Relaxed structures from a DFT study of interstitial Ta in Si2CN4 (Aea2)

They can include metastable forms and reference structures, such as a clean host or a free molecule. Learned potentials proposed many of the starting structures, and made any amorphous part.

A periodic cell (C12N48Si24Ta, charge -4, atomic moments summing to 0.6 μB), relaxed in r2SCAN with forces of up to 0.18 eV/Å left:
85
Lattice="10.9346 0 0 5.4673 -6.963 -7.2743 5.4673 6.963 -7.2743" pbc="T T T"
C 10.934 0.039 -14.333
C 16.386 0.043 -14.323
N 19.259 -1.2 -11.875
C 13.622 0.009 -11.915
C 19.105 0 -11.907
N 13.586 1.214 -11.944
N 18.942 1.197 -11.888
N 13.643 -1.203 -11.832
N 15.743 -2.998 -11.403
Si 13.162 -4.291 -9.675
Si 7.654 -4.149 -9.71
Si 10.414 -2.856 -9.72
Si 15.847 -2.776 -9.706
Si 11.482 2.796 -9.717
Si 16.956 2.864 -9.718
Si 8.76 4.138 -9.707
Si 14.178 4.197 -9.67
N 10.818 -1.222 -9.487
C 10.913 -0.022 -9.481
N 16.595 1.212 -9.524
C 16.37 0.033 -9.445
N 11.028 1.18 -9.44
N 16.11 -1.141 -9.332
N 11.644 -3.791 -8.958
N 17.091 -3.718 -8.956
N 8.916 -3.24 -8.969
N 14.354 -3.22 -8.964
N 13.007 3.077 -8.959
N 7.54 3.171 -8.954
N 10.281 3.789 -8.955
N 15.724 3.779 -8.947
N 8.35 -1.053 -7.423
Si 6.017 -4.082 -7.272
Si 11.444 -4.09 -7.269
Si 14.202 -2.831 -7.291
Si 8.727 -2.67 -7.313
Si 7.687 2.751 -7.253
Si 13.123 2.809 -7.263
Si 10.409 4.166 -7.278
Si 15.867 4.169 -7.283
N 13.777 -1.203 -7.117
N 5.675 -5.734 -7.045
N 11.039 -5.721 -6.987
C 13.617 -0.013 -7.033
N 5.279 5.813 -6.996
N 10.766 5.81 -7.028
N 13.436 1.176 -6.934
N 8.04 1.212 -6.8
N 12.98 -3.779 -6.525
N 7.53 -3.718 -6.535
N 15.709 -3.16 -6.531
N 10.252 -3.095 -6.535
C 8.212 -0.11 -6.521
N 6.166 3.243 -6.539
N 11.617 3.207 -6.522
N 14.358 3.766 -6.523
N 8.882 3.853 -6.547
Si 7.711 -4.081 -4.864
Si 5.019 -2.68 -4.851
Si 5.953 2.736 -4.889
Si 8.724 4.168 -4.863
Si 13.156 -4.098 -4.844
Si 10.436 -2.633 -4.846
Si 11.366 2.758 -4.841
Si 14.182 4.116 -4.849
N 5.396 -1.125 -4.642
N 10.93 -1.05 -4.609
C 6.108 -0.011 -4.619
C 10.191 0.046 -4.608
Ta 8.179 0.684 -4.57
N 5.473 1.183 -4.618
N 10.608 1.323 -4.577
N 7.586 3.039 -4.154
N 6.174 -3.833 -4.117
N 11.639 -3.717 -4.114
N 3.476 -3.174 -4.102
N 8.91 -3.126 -4.093
N 12.951 3.144 -4.113
N 4.794 3.815 -4.129
C 8.19 -0.201 -2.665
C 2.699 -0.015 -2.195
N 8.043 1.083 -2.213
N 2.451 1.164 -2.154
N 2.93 -1.197 -2.129
N 8.305 -1.234 -1.872

A periodic cell (C12N48Si24Ta, charge -3), relaxed in r2SCAN with forces of up to 0.36 eV/Å left:
85
Lattice="10.9346 0 0 5.4673 -6.963 -7.2743 5.4673 6.963 -7.2743" pbc="T T T"
C 10.941 -0.041 -14.268
N 18.969 -1.185 -12.619
C 18.725 0.154 -12.568
N 13.862 -1.127 -11.927
C 13.716 0.075 -11.929
N 13.567 1.276 -11.867
N 19.032 1.088 -11.705
Si 13.116 -4.294 -9.757
Si 15.882 -2.903 -9.655
Si 10.407 -2.814 -9.691
Si 11.443 2.785 -9.733
Si 16.901 2.816 -9.688
Si 8.723 4.298 -9.665
Si 7.824 -4.29 -9.625
N 11.165 1.131 -9.632
Si 14.12 4.261 -9.611
C 11.038 -0.055 -9.521
N 10.956 -1.247 -9.355
N 16.209 -1.237 -9.371
C 16.374 -0.035 -9.404
N 16.52 1.168 -9.368
N 11.593 -3.862 -8.985
N 8.857 -2.994 -8.96
N 12.965 3.099 -8.973
N 7.461 3.264 -8.953
N 10.196 3.62 -8.951
N 15.672 3.8 -8.961
N 17.13 -3.881 -8.943
N 14.349 -3.316 -8.949
Si 11.381 -4.319 -7.312
Si 6.018 -4.185 -7.262
Si 14.126 -2.969 -7.279
Si 8.754 -2.775 -7.267
Si 13.081 2.73 -7.293
Si 7.63 2.844 -7.3
Si 10.344 4.119 -7.317
Si 15.82 4.106 -7.284
N 10.941 -5.935 -7.162
N 10.543 5.778 -7.155
N 13.77 -1.311 -7.053
C 13.529 -0.129 -7.083
N 13.271 1.053 -7.07
N 7.925 1.184 -7.139
Ta 12.423 6.473 -7.142
C 8.208 0.021 -7.027
N 16.126 5.749 -6.983
N 5.757 -5.831 -6.929
N 8.49 -1.142 -6.863
N 12.91 -3.921 -6.516
N 7.496 -3.7 -6.507
N 15.666 -3.263 -6.526
N 10.233 -3.234 -6.511
N 6.133 3.201 -6.529
N 11.605 3.205 -6.5
N 14.368 3.575 -6.531
N 8.866 3.71 -6.496
Si 4.864 -2.801 -4.862
Si 14.108 4.205 -4.92
Si 13.125 -4.264 -4.801
Si 7.673 -4.049 -4.831
Si 10.403 -2.823 -4.843
Si 11.48 2.832 -4.81
Si 5.94 2.888 -4.848
Si 8.718 4.165 -4.848
N 5.255 -1.146 -4.728
C 5.389 0.055 -4.673
N 10.887 -1.21 -4.633
C 10.994 -0.008 -4.624
N 11.12 1.191 -4.589
N 5.525 1.255 -4.611
N 11.569 -3.843 -4.089
N 6.135 -3.72 -4.11
N 3.358 -3.134 -4.097
N 8.848 -3.031 -4.058
N 12.995 3.177 -4.05
N 7.456 3.257 -4.11
N 10.23 3.782 -4.076
N 4.727 3.908 -4.127
N 8.093 1.034 -2.606
N 3.107 -1.078 -2.009
N 3.075 1.284 -1.885
C 7.845 0.135 -1.7
N 8.115 -1.205 -1.641
C 3.597 0.087 -1.545
C 4.683 0.028 -0.503

A periodic cell (C12N48Si24Ta, charge -3, atomic moments summing to 1.2 μB), relaxed in r2SCAN with forces of up to 0.36 eV/Å left:
85
Lattice="10.9346 0 0 5.4673 -6.963 -7.2743 5.4673 6.963 -7.2743" pbc="T T T"
C 10.945 -0.036 -14.27
N 19.031 -1.17 -12.513
C 18.76 0.165 -12.489
N 13.866 -1.117 -11.924
C 13.718 0.085 -11.933
N 13.574 1.286 -11.88
N 19.043 1.116 -11.637
Si 13.119 -4.312 -9.752
Si 15.869 -2.894 -9.658
Si 10.406 -2.823 -9.698
Si 11.444 2.784 -9.742
Si 16.897 2.811 -9.689
Si 8.705 4.29 -9.666
Si 7.79 -4.287 -9.624
N 11.186 1.126 -9.634
Si 14.13 4.261 -9.618
C 11.034 -0.057 -9.53
N 10.933 -1.248 -9.368
N 16.199 -1.234 -9.377
C 16.368 -0.034 -9.411
N 16.518 1.167 -9.374
N 11.6 -3.852 -8.992
N 14.339 -3.312 -8.955
N 8.852 -3.012 -8.976
N 12.961 3.117 -8.975
N 7.457 3.251 -8.957
N 10.177 3.599 -8.969
N 15.672 3.789 -8.955
N 17.113 -3.867 -8.947
N 10.963 -5.967 -7.28
Si 11.37 -4.328 -7.33
Si 6.007 -4.177 -7.266
Si 14.109 -2.971 -7.284
Si 8.747 -2.78 -7.283
Si 13.081 2.745 -7.294
Si 7.639 2.853 -7.3
Si 10.346 4.136 -7.348
Si 15.822 4.107 -7.279
N 10.652 5.798 -7.319
N 13.749 -1.312 -7.05
C 13.526 -0.125 -7.084
N 13.286 1.062 -7.076
N 7.965 1.199 -7.11
Ta 12.577 6.446 -7.082
C 8.232 0.028 -7.028
N 16.141 5.751 -6.98
N 5.751 -5.824 -6.933
N 8.503 -1.141 -6.89
N 12.903 -3.95 -6.523
N 7.483 -3.682 -6.51
N 10.218 -3.263 -6.516
N 15.65 -3.267 -6.531
N 6.138 3.197 -6.529
N 11.598 3.218 -6.514
N 14.369 3.584 -6.517
N 8.867 3.761 -6.51
Si 4.855 -2.802 -4.868
Si 14.118 4.204 -4.895
Si 13.123 -4.255 -4.797
Si 7.663 -4.039 -4.835
Si 10.4 -2.828 -4.85
Si 11.471 2.835 -4.825
Si 5.951 2.879 -4.848
Si 8.715 4.174 -4.849
N 5.268 -1.154 -4.73
N 10.876 -1.21 -4.652
C 5.402 0.046 -4.681
C 10.977 -0.007 -4.645
N 5.535 1.246 -4.619
N 11.095 1.193 -4.614
N 11.563 -3.847 -4.093
N 6.124 -3.724 -4.119
N 3.342 -3.109 -4.105
N 8.847 -3.03 -4.066
N 7.466 3.249 -4.108
N 12.985 3.169 -4.055
N 10.228 3.791 -4.081
N 4.735 3.882 -4.123
N 8.089 1.016 -2.568
N 3.059 -1.097 -1.966
N 2.957 1.264 -1.836
N 8.203 -1.212 -1.612
C 7.919 0.12 -1.635
C 3.48 0.082 -1.472
C 4.601 0.037 -0.472

A periodic cell (C12N48Si24Ta, charge -4, atomic moments summing to 0.6 μB), relaxed in r2SCAN with forces of up to 0.21 eV/Å left:
85
Lattice="10.9346 0 0 5.4673 -6.963 -7.2743 5.4673 6.963 -7.2743" pbc="T T T"
C 16.45 -0.002 -14.28
C 21.178 0.033 -13.736
C 20.061 0.159 -12.686
N 19.614 1.366 -12.33
N 19.541 -0.96 -12.128
N 13.759 -1.214 -11.89
C 13.645 -0.013 -11.891
N 13.541 1.187 -11.815
Si 13.289 -4.279 -9.694
Si 7.688 -4.18 -9.737
Si 10.46 -2.894 -9.694
Si 15.873 -2.758 -9.7
Si 11.457 2.817 -9.693
Si 16.947 2.883 -9.735
Si 8.692 4.259 -9.695
Si 14.198 4.257 -9.691
C 16.462 0.031 -9.471
N 16.525 1.232 -9.469
N 10.832 -1.251 -9.356
N 16.396 -1.178 -9.4
C 10.959 -0.047 -9.438
N 11.103 1.155 -9.448
N 11.688 -3.917 -8.977
N 17.016 -3.86 -8.963
N 14.343 -3.053 -8.972
N 7.535 3.145 -8.963
N 12.983 3.183 -8.963
N 15.742 3.847 -8.96
N 8.932 -3.277 -8.935
N 10.233 3.792 -8.948
N 16.208 -5.858 -7.28
Si 11.521 -4.143 -7.268
Si 8.718 -2.917 -7.266
Si 14.234 -2.751 -7.28
Si 7.657 2.785 -7.292
Si 13.128 2.853 -7.278
Si 10.382 4.157 -7.277
Si 5.887 -4.281 -7.214
Si 15.886 4.256 -7.243
N 8.295 -1.274 -7.073
C 8.176 -0.071 -7.078
N 11.287 -5.799 -6.953
N 14.044 -1.096 -7
C 13.658 0.042 -7.031
N 8.032 1.13 -7.046
N 13.287 1.185 -7.019
N 10.66 5.799 -6.979
N 5.242 5.785 -6.753
N 7.481 -3.89 -6.523
N 12.975 -3.627 -6.544
N 10.238 -3.243 -6.531
N 15.741 -3.125 -6.52
N 6.164 3.16 -6.536
N 11.615 3.226 -6.521
N 8.883 3.74 -6.523
N 14.385 3.696 -6.532
Si 13.309 -4.208 -4.909
Si 10.491 -2.717 -4.864
N 10.823 -1.061 -4.891
Si 6.013 2.827 -4.852
Si 8.724 4.122 -4.852
Si 14.269 4.363 -4.914
Si 7.71 -4.132 -4.823
Si 4.956 -2.806 -4.835
Si 11.503 2.866 -4.827
N 5.469 -1.207 -4.617
C 5.545 -0.006 -4.611
N 5.63 1.196 -4.573
N 11.107 1.284 -4.338
N 6.168 -3.807 -4.099
N 11.707 -3.795 -4.143
N 3.438 -3.07 -4.093
N 8.934 -3.147 -4.111
C 10.928 -0.022 -4.122
N 7.549 3.121 -4.097
N 13.007 3.354 -4.092
N 4.808 3.777 -4.088
N 10.26 3.873 -4.109
N 2.91 -1.097 -2.165
N 8.206 -1.112 -2.212
C 9.013 -0.088 -2.16
Ta 10.961 0.88 -2.183
N 2.194 1.131 -2.198
N 8.724 1.242 -2.236
C 1.977 -0.201 -2.128

A periodic cell (C12N48Si24Ta, charge -3), relaxed in r2SCAN with forces of up to 0.16 eV/Å left:
85
Lattice="10.9346 0 0 5.4673 -6.963 -7.2743 5.4673 6.963 -7.2743" pbc="T T T"
C 16.451 -0.002 -14.275
C 21.237 0.025 -13.805
C 20.025 0.152 -12.656
N 19.59 1.352 -12.383
N 19.569 -0.972 -12.129
N 13.736 -1.223 -11.891
C 13.643 -0.019 -11.889
N 13.544 1.182 -11.815
Si 13.297 -4.269 -9.686
Si 7.683 -4.179 -9.726
Si 10.464 -2.891 -9.684
Si 15.875 -2.742 -9.696
Si 11.457 2.818 -9.691
Si 16.948 2.886 -9.734
Si 8.689 4.253 -9.697
Si 14.192 4.258 -9.694
C 16.452 0.046 -9.469
N 16.508 1.247 -9.464
N 16.394 -1.164 -9.402
C 10.959 -0.046 -9.426
N 11.099 1.156 -9.445
N 10.832 -1.25 -9.344
N 11.695 -3.921 -8.979
N 17.017 -3.845 -8.958
N 14.345 -3.047 -8.967
N 7.533 3.146 -8.956
N 12.985 3.184 -8.962
N 15.741 3.857 -8.957
N 8.935 -3.285 -8.932
N 10.231 3.796 -8.949
N 16.285 -5.863 -7.25
Si 11.522 -4.15 -7.269
Si 8.722 -2.915 -7.262
Si 14.235 -2.743 -7.275
Si 7.664 2.782 -7.288
Si 13.126 2.852 -7.279
Si 10.382 4.161 -7.278
Si 5.904 -4.26 -7.21
Si 15.881 4.217 -7.25
N 8.292 -1.275 -7.074
C 8.166 -0.074 -7.073
N 14.041 -1.094 -6.986
C 13.662 0.047 -7.019
N 8.012 1.126 -7.035
N 13.299 1.192 -7.004
N 10.654 5.802 -6.975
N 11.302 -5.802 -6.945
N 5.209 5.795 -6.816
N 7.488 -3.893 -6.521
N 12.976 -3.629 -6.544
N 10.241 -3.249 -6.533
N 15.739 -3.131 -6.514
N 6.173 3.187 -6.521
N 11.62 3.236 -6.52
N 8.887 3.736 -6.52
N 14.383 3.709 -6.528
Si 13.297 -4.194 -4.913
Si 10.49 -2.718 -4.871
N 10.83 -1.063 -4.913
Si 8.728 4.12 -4.85
Si 14.277 4.336 -4.899
Si 7.718 -4.137 -4.82
Si 4.964 -2.809 -4.83
Si 6.019 2.82 -4.841
Si 11.502 2.876 -4.832
N 5.452 -1.205 -4.606
C 5.529 -0.006 -4.606
N 5.61 1.198 -4.574
N 11.107 1.284 -4.35
C 10.933 -0.024 -4.153
N 6.175 -3.812 -4.098
N 11.707 -3.792 -4.144
N 3.45 -3.105 -4.088
N 8.941 -3.148 -4.108
N 7.558 3.108 -4.091
N 13.01 3.345 -4.089
N 4.823 3.792 -4.085
N 10.265 3.877 -4.104
N 2.888 -1.1 -2.19
N 8.201 -1.108 -2.21
C 1.952 -0.213 -2.152
C 9.014 -0.094 -2.172
Ta 10.939 0.894 -2.233
N 2.132 1.125 -2.171
N 8.761 1.247 -2.211

A periodic cell (C12N48Si24Ta, charge -2, atomic moments summing to 0.6 μB), relaxed in r2SCAN with forces of up to 0.11 eV/Å left:
85
Lattice="10.9346 0 0 5.4673 -6.963 -7.2743 5.4673 6.963 -7.2743" pbc="T T T"
C 10.939 -0.036 -14.263
N 18.99 -1.176 -12.59
C 18.762 0.168 -12.551
N 13.86 -1.121 -11.933
C 13.714 0.081 -11.93
N 13.575 1.283 -11.873
N 19.029 1.106 -11.699
Si 13.128 -4.28 -9.741
Si 15.882 -2.885 -9.659
Si 10.405 -2.814 -9.694
Si 11.437 2.777 -9.744
Si 16.893 2.82 -9.693
Si 8.709 4.282 -9.672
Si 7.795 -4.274 -9.62
N 11.172 1.125 -9.626
Si 14.12 4.248 -9.62
C 11.036 -0.06 -9.517
N 10.947 -1.251 -9.35
N 16.231 -1.229 -9.377
C 16.383 -0.026 -9.407
N 16.519 1.178 -9.369
N 11.591 -3.865 -8.992
N 14.347 -3.286 -8.952
N 8.854 -3.007 -8.972
N 12.952 3.115 -8.974
N 7.45 3.274 -8.951
N 10.178 3.606 -8.963
N 15.669 3.81 -8.963
N 17.117 -3.88 -8.945
Si 11.382 -4.315 -7.326
Si 6.005 -4.18 -7.26
Si 14.12 -2.959 -7.28
Si 8.744 -2.782 -7.277
Si 13.082 2.728 -7.298
Si 7.624 2.837 -7.299
Si 10.318 4.094 -7.331
Si 15.825 4.111 -7.284
N 11.005 -5.985 -7.242
N 10.586 5.77 -7.234
C 13.521 -0.126 -7.072
N 13.271 1.058 -7.066
N 7.947 1.185 -7.134
Ta 12.513 6.364 -7.102
N 13.754 -1.308 -7.033
C 8.227 0.018 -7.035
N 16.127 5.752 -6.974
N 5.749 -5.826 -6.93
N 8.512 -1.145 -6.883
N 12.907 -3.938 -6.531
N 7.484 -3.693 -6.512
N 10.214 -3.282 -6.514
N 15.657 -3.258 -6.529
N 6.127 3.192 -6.529
N 11.614 3.248 -6.507
N 14.358 3.596 -6.536
N 8.855 3.727 -6.497
Si 4.865 -2.797 -4.867
Si 10.397 -2.827 -4.851
Si 14.117 4.185 -4.909
Si 13.121 -4.246 -4.809
Si 7.664 -4.045 -4.837
Si 11.468 2.836 -4.818
Si 5.943 2.881 -4.847
Si 8.71 4.17 -4.84
N 10.876 -1.209 -4.67
N 5.262 -1.147 -4.717
C 10.976 -0.006 -4.662
C 5.393 0.054 -4.666
N 11.093 1.195 -4.632
N 5.523 1.254 -4.591
N 11.568 -3.841 -4.096
N 6.127 -3.724 -4.115
N 3.35 -3.119 -4.103
N 8.842 -3.024 -4.064
N 7.459 3.243 -4.103
N 12.988 3.166 -4.051
N 10.23 3.795 -4.081
N 4.73 3.906 -4.127
N 8.11 1.044 -2.518
N 3.111 -1.078 -2.007
N 3.02 1.28 -1.835
N 8.142 -1.208 -1.602
C 7.937 0.141 -1.614
C 3.526 0.089 -1.535
C 4.681 0.028 -0.477

A periodic cell (C24N96Si48Ta, charge +3), relaxed in r2SCAN with forces of up to 0.12 eV/Å left:
169
Lattice="0 -13.9259 0 0 0 -14.5487 10.9346 -6.963 -7.2743" pbc="T T T"
N 10.843 -8.188 -21.536
N 10.231 -17.125 -21.087
Si 7.658 -18.111 -19.396
Si 10.355 -16.744 -19.422
Si 8.723 -9.805 -19.411
N 10.688 -15.063 -19.209
N 8.459 -8.176 -19.097
C 8.245 -6.989 -19.138
N 8.049 -5.801 -19.113
N 8.866 -17.106 -18.661
N 7.516 -10.767 -18.657
N 10.236 -10.244 -18.645
Si 8.716 -16.763 -16.978
Si 7.682 -11.129 -16.981
Si 4.949 -9.814 -17.005
Si 10.399 -9.802 -16.977
Si 5.99 -4.188 -16.968
N 10.876 -8.196 -16.791
N 8.34 -15.144 -16.684
C 8.21 -13.945 -16.731
N 8.091 -12.745 -16.716
N 5.27 -8.182 -16.708
C 5.43 -6.988 -16.717
N 5.567 -5.789 -16.643
N 3.429 -10.21 -16.263
N 7.514 -17.755 -16.237
N 10.232 -17.145 -16.236
N 6.166 -10.767 -16.236
N 8.897 -10.143 -16.229
N 4.776 -3.18 -16.216
Si 7.697 -18.074 -14.563
Si 10.417 -16.77 -14.566
Si 4.944 -16.706 -14.571
Si 0.526 -11.126 -14.552
Si 6.008 -11.096 -14.56
Si 3.285 -9.854 -14.615
Si 8.741 -9.771 -14.552
Si 2.166 -4.165 -14.578
N 2.897 -8.136 -14.487
N 10.805 -15.148 -14.324
C 0.06 -13.952 -14.281
C 5.349 -13.9 -14.284
N 5.622 -12.732 -14.296
N 8.418 -8.131 -14.321
C 2.794 -6.984 -14.285
C 8.172 -6.955 -14.279
N 5.039 -15.074 -14.196
N 0.241 -12.76 -14.225
N 7.92 -5.774 -14.182
N 2.751 -5.756 -13.977
N 6.2 -17.584 -13.817
N 8.911 -17.118 -13.805
N 2.03 -10.669 -13.801
N 7.509 -10.727 -13.808
N 10.252 -10.159 -13.802
N 4.77 -10.124 -13.815
N 0.674 -3.837 -13.819
N 3.443 -3.321 -13.706
Si 6.095 -4.077 -12.183
Si 8.777 -16.717 -12.138
Si 7.655 -11.091 -12.131
Si 2.203 -10.946 -12.121
Si 10.413 -9.808 -12.117
Si 4.965 -9.682 -12.146
N 5.431 -5.67 -12.07
Si 0.509 -4.169 -12.146
Si 3.236 -2.587 -12.148
N 5.46 -8.059 -12.048
C 4.912 -6.931 -12.035
Ta 3.505 -5.283 -12.047
N 8.409 -15.098 -11.884
N 2.877 -14.954 -11.882
C 8.194 -13.911 -11.903
C 2.77 -13.744 -11.887
N 7.965 -12.729 -11.865
C 0.158 -6.978 -11.927
N 0.655 -5.851 -11.872
N 2.663 -12.561 -11.832
N 10.816 -8.198 -11.839
N 7.52 -17.661 -11.368
N 10.265 -17.13 -11.382
N 0.684 -10.665 -11.38
N 6.137 -10.698 -11.383
N 8.892 -10.159 -11.378
N 3.412 -9.963 -11.383
N 2.067 -3.687 -11.402
N 4.654 -3.348 -11.386
N 2.894 -5.678 -10.03
Si 7.668 -18.1 -9.7
Si 4.939 -16.763 -9.681
Si 10.41 -16.798 -9.702
N 5.319 -15.139 -9.709
Si 0.535 -11.101 -9.717
Si 6.001 -11.106 -9.719
Si 3.297 -9.766 -9.684
Si 8.737 -9.806 -9.705
C 2.945 -6.887 -9.658
Si 2.202 -4.049 -9.674
C 5.464 -13.938 -9.611
C 0.084 -13.956 -9.538
N 0.258 -12.762 -9.525
N 5.599 -12.749 -9.5
C 8.174 -7.003 -9.496
N 7.952 -5.818 -9.542
N 10.773 -15.174 -9.404
N 8.386 -8.185 -9.392
N 3.01 -8.034 -9.389
N 6.142 -17.726 -8.956
N 8.894 -17.166 -8.952
N 7.518 -10.786 -8.963
N 2.039 -10.666 -8.962
N 10.259 -10.175 -8.959
N 0.691 -3.851 -8.957
N 4.792 -10.134 -8.947
N 3.42 -3.151 -8.918
Si 8.707 -16.783 -7.286
Si 7.681 -11.151 -7.286
Si 2.216 -11.09 -7.288
Si 4.966 -9.801 -7.257
Si 10.389 -9.782 -7.296
Si 5.98 -4.17 -7.266
Si 0.531 -4.171 -7.249
Si 3.263 -2.795 -7.22
C 8.2 -13.963 -7.051
C 2.752 -13.909 -7.066
N 2.619 -12.715 -7.107
C 0.032 -6.993 -7.054
N 8.307 -15.164 -7.04
N 2.889 -15.105 -6.984
N 8.102 -12.761 -7
N 5.373 -8.184 -6.996
C 5.463 -6.983 -7.042
N 0.215 -5.801 -7.015
N 5.534 -5.778 -7.045
N 7.503 -17.767 -6.529
N 0.698 -10.771 -6.544
N 6.164 -10.804 -6.536
N 8.89 -10.153 -6.538
N 3.431 -10.128 -6.538
N 2.053 -3.802 -6.524
N 4.788 -3.168 -6.518
Si 6.006 -11.151 -4.857
Si 0.537 -11.148 -4.871
Si 3.267 -9.808 -4.853
Si 4.941 -16.765 -4.831
Si 2.208 -4.189 -4.846
C 5.477 -13.962 -4.577
N 0.149 -12.766 -4.614
N 5.641 -12.769 -4.571
C 2.74 -7.002 -4.599
N 2.596 -5.805 -4.595
C 0.014 -0.038 -4.62
N 5.315 -15.155 -4.514
N 2.883 -8.197 -4.54
N 6.141 -17.764 -4.096
N 2.056 -10.803 -4.124
N 4.79 -10.169 -4.123
N 0.685 -3.846 -4.101
N 3.416 -3.205 -4.1
Si 2.197 -11.176 -2.457
Si 0.517 -4.21 -2.433
Si 3.259 -2.849 -2.436
C 2.69 -13.995 -2.171
N 2.575 -12.798 -2.18
C 0.005 -7.02 -2.153
N 2.797 -15.197 -2.086
N 0.189 -5.827 -2.089
N 0.693 -10.808 -1.683
N 2.07 -3.885 -1.682

A periodic cell (C24N96Si48Ta, charge +1), relaxed in r2SCAN:
169
Lattice="0 -13.9259 0 0 0 -14.5487 10.9346 -6.963 -7.2743" pbc="T T T"
N 10.861 -19.868 -21.714
N 10.266 -17.191 -21.082
Si 7.661 -18.032 -19.408
Si 10.43 -16.82 -19.412
Si 8.793 -9.725 -19.401
N 10.848 -15.196 -19.187
C 8.239 -6.915 -19.161
N 8.494 -8.094 -19.106
N 7.978 -5.74 -19.142
N 8.897 -17.096 -18.651
N 7.55 -10.679 -18.66
N 10.288 -10.159 -18.652
Si 8.745 -16.716 -16.983
Si 7.713 -11.062 -16.991
Si 4.937 -9.774 -16.962
Si 10.447 -9.768 -16.978
Si 6.012 -4.138 -16.986
C 8.221 -13.891 -16.762
N 8.344 -15.091 -16.72
N 8.082 -12.692 -16.739
N 10.873 -8.154 -16.747
C 5.428 -6.949 -16.713
N 5.627 -5.759 -16.718
N 5.215 -8.136 -16.64
N 7.511 -17.677 -16.223
N 10.256 -17.071 -16.231
N 6.188 -10.722 -16.23
N 3.438 -10.241 -16.217
N 8.92 -10.094 -16.226
N 4.774 -3.174 -16.22
Si 4.895 -16.743 -14.558
Si 10.406 -16.708 -14.559
Si 0.488 -11.298 -14.553
Si 6.064 -11.066 -14.559
Si 8.767 -9.72 -14.553
Si 2.183 -4.329 -14.554
Si 7.665 -18.017 -14.546
Si 3.226 -9.927 -14.533
C 5.352 -13.885 -14.363
N 5.791 -12.782 -14.356
N 10.752 -15.079 -14.295
N 4.787 -14.997 -14.338
C 0.612 -13.982 -14.332
C 10.924 -13.887 -14.287
N 2.81 -8.299 -14.261
N 8.4 -8.09 -14.305
C 2.774 -7.097 -14.292
C 8.168 -6.907 -14.3
N 2.755 -5.882 -14.266
N 0.449 -1.378 -14.293
Ta 2.501 -14.878 -14.164
N 7.92 -5.727 -14.234
N 6.149 -17.576 -13.784
N 8.892 -17.074 -13.795
N 2.049 -10.956 -13.803
N 7.546 -10.691 -13.792
N 4.77 -10.233 -13.8
N 10.269 -10.084 -13.79
N 0.674 -4.013 -13.79
N 3.31 -3.164 -13.832
C 2.629 -13.844 -12.338
Si 8.74 -16.709 -12.115
N 2.765 -15.161 -12.147
Si 2.223 -11.229 -12.084
Si 7.704 -11.05 -12.107
Si 4.933 -9.786 -12.134
Si 10.434 -9.748 -12.11
Si 0.522 -4.252 -12.083
Si 5.997 -4.106 -12.115
Si 3.22 -2.871 -12.073
N 5.284 -8.132 -11.98
C 5.447 -6.936 -11.975
N 8.378 -15.075 -11.867
C 8.235 -13.877 -11.893
N 8.083 -12.681 -11.871
N 5.601 -5.737 -11.939
N 10.87 -8.143 -11.815
C 0.027 -7.04 -11.835
N 0.147 -5.845 -11.692
N 2.618 -12.812 -11.6
N 7.502 -17.661 -11.37
N 10.251 -17.1 -11.373
N 0.693 -10.822 -11.367
N 6.181 -10.704 -11.37
N 3.423 -10.157 -11.395
N 8.916 -10.076 -11.359
N 4.755 -3.157 -11.375
N 2.049 -3.867 -11.347
Si 7.658 -18.039 -9.692
Si 10.424 -16.794 -9.685
Si 4.923 -16.697 -9.693
Si 0.536 -11.117 -9.681
Si 6.039 -11.068 -9.69
Si 3.275 -9.79 -9.719
Si 8.786 -9.732 -9.673
Si 2.215 -4.172 -9.652
N 5.255 -15.064 -9.486
C 5.483 -13.879 -9.477
N 2.914 -8.157 -9.484
N 7.979 -5.752 -9.479
N 10.88 -15.19 -9.399
C 0.035 -13.916 -9.43
N 5.723 -12.701 -9.412
N 8.508 -8.101 -9.353
C 2.764 -6.965 -9.435
C 8.248 -6.925 -9.437
N 0.122 -12.717 -9.316
N 2.624 -5.77 -9.324
N 4.796 -10.12 -8.96
N 6.148 -17.65 -8.945
N 8.897 -17.096 -8.946
N 2.053 -10.728 -8.946
N 7.549 -10.684 -8.942
N 10.294 -10.165 -8.938
N 0.695 -3.797 -8.934
N 3.413 -3.146 -8.947
Si 8.769 -16.725 -7.268
Si 2.222 -11.065 -7.274
Si 7.725 -11.051 -7.269
Si 10.513 -9.836 -7.259
Si 4.965 -9.734 -7.29
Si 0.535 -4.12 -7.254
Si 5.992 -4.083 -7.267
Si 3.258 -2.768 -7.271
N 2.864 -15.079 -7.003
N 8.486 -15.066 -7.024
C 2.727 -13.881 -7.024
C 8.299 -13.872 -7.035
N 2.585 -12.685 -6.97
N 8.125 -12.675 -6.99
N 5.322 -8.101 -7.04
C 5.47 -6.904 -7.049
N 5.614 -5.708 -7
N 0.153 -5.732 -6.937
N 7.503 -17.636 -6.523
N 0.702 -10.694 -6.535
N 6.2 -10.684 -6.53
N 3.452 -10.101 -6.53
N 8.954 -10.05 -6.537
N 2.056 -3.755 -6.521
N 4.774 -3.108 -6.512
Si 0.536 -11.079 -4.873
Si 6.038 -11.047 -4.859
Si 3.287 -9.745 -4.859
Si 2.213 -4.127 -4.856
Si 4.93 -16.676 -4.836
C 0.053 -13.907 -4.612
C 5.476 -13.865 -4.593
N 0.191 -12.71 -4.614
N 5.679 -12.679 -4.598
N 2.905 -8.126 -4.576
C 2.775 -6.929 -4.606
N 2.652 -5.729 -4.568
N 5.26 -15.052 -4.509
N 6.146 -17.657 -4.098
N 2.058 -10.721 -4.119
N 4.798 -10.106 -4.095
N 0.694 -3.802 -4.103
N 3.399 -3.112 -4.088
Si 2.193 -11.11 -2.465
Si 0.519 -4.207 -2.443
Si 3.241 -2.891 -2.409
N 2.612 -12.807 -2.348
C 2.701 -13.987 -2.215
C 0.03 -7.027 -2.189
N 0.124 -5.824 -2.191
N 2.79 -15.185 -1.878
N 0.693 -10.849 -1.686
N 2.053 -3.899 -1.674
